{"compound": "La2FeAlO6", "space_group": "R-3", "system": "Mg_{Fe}, sublattice concentration 1/4", "method": "PW91", "remark": "doubtful: the moment doesn't fit the electron count, so bands are partly filled on this k-mesh", "calculated maximum gap around the Fermi energy [eV]": 1.026, "calculated E_LUMO − E_HOMO [eV]": 0.000}
{"compound": "BaCu2O2", "space_group": "I4_1/amd", "lab value": "a = 5.722, c = 10.064 Å (diffraction)", "method": "PBEsol", "crystallographic density Dx [g cm⁻³]": 6.038, "⟨dNN⟩ [angstrom]": 1.986, "a-axis lattice constant [angstrom]": 5.695, "unit cell dimension c [angstrom]": 10.05, "average distance from Ba to its 6 nearest neighbors [angstrom]": 2.776}
{"compound": "InGa4AlN6", "space_group": "Cm", "system": "In_{Ga}⁰ (site 4 of 4), 36 atoms per supercell, pure elements as reference", "method": "PBEsol+D3", "remark": "doubtful: it includes the strain energy of another functional's geometry", "E_f [eV]": 1.31}
{"compound": "Fe2CoNiB2", "space_group": "Fmm2", "system": "(110) surface plane, 7.1-Å-thick slab", "method": "PBEsol", "magnetic moment per atom [μB/atom]": 0.89}
{"compound": "AgCuS", "space_group": "Cmcm", "system": "(010) surface plane, 10.3-Å-thick slab", "lab value": "bulk AgCuS (room-temperature orthorhombic (beta), Cmc21): band gap = 0.9 eV (optical diffuse reflectance)", "method": "PBE+D3(BJ)", "calculated Eg [eV]": 0.56}
{"compound": "Ag2CO3", "space_group": "P21/m", "lab value": "volume = 12.57 Å³/atom (diffraction)", "method": "SevenNet-0 (machine-learned potential)", "atomic volume [Å3/atom]": 13.5}
{"compound": "ordered Sn0.25Si0.25Ge0.5", "space_group": "R3m", "system": "(11-20) surface plane, H-passivated thin film, t = 6.2 Å", "method": "PBE+D3", "remark": "doubtful: it includes the strain energy of another functional's geometry", "E_surf with the bulk solid and H2 molecules as reference states [J/m^2]": 0.336}
{"compound": "CaFCl", "space_group": "P63/mmc", "system": "(11-20) surface, 9.8 Å film", "method": "PBEsol", "calculated direct band gap [eV]": 4.964}